First-principles data

GaS (gallium monosulfide) (space group P6₃/mmc, no. 194), started as wurtzite by PBEsol (remark: doubtful: it includes the strain energy of another functional's geometry) => energy relative to the P-6m2 structure 296.1 meV/atom
CrN (chromium mononitride) (space group I4/mmm, no. 139), +2.4% biaxial strain in the (100) plane by PBEsol => volume 8.7 Å³ per atom [measured: unstrained CrN (Fm-3m): volume 8.92 Å³/atom (diffraction)]
HfPtSi₂ (space group Pmma, no. 51) by PBE => energy of formation -0.61 eV per atom
PbSnI6 (space group R3) by r2SCAN+D3(BJ) => hole mass (harmonic mean over directions) 1.045 m_e
ordered In₀.₅Ga₀.₅As₀.₅Sb₀.₅ (space group Pm, no. 6), +1.5% shear strain between [100] and [010] by PBE => energy relative to the unstrained cell 0.488 meV/atom, shear stress 0.380 GPa
BeZnSeTe (space group Pmm2, no. 25) by LDA => computed band gap 1.30 eV
CdInAlO4 (space group Imma), +4.5% biaxial strain in the (001) plane, other dimensions held by optB86b-vdW => mean electron mass 0.18 electron masses
NbW₃Te₈ (space group Pmm2, no. 25) by rev-vdW-DF2 => density 8.974 g/cm³, mean distance to the nearest neighbour 2.743 Å, lattice constant a 3.573 Å, lattice constant b 13.95 Å, lattice constant c 6.182 Å, mean distance from the Te site to its 3 nearest neighbours 2.754 Å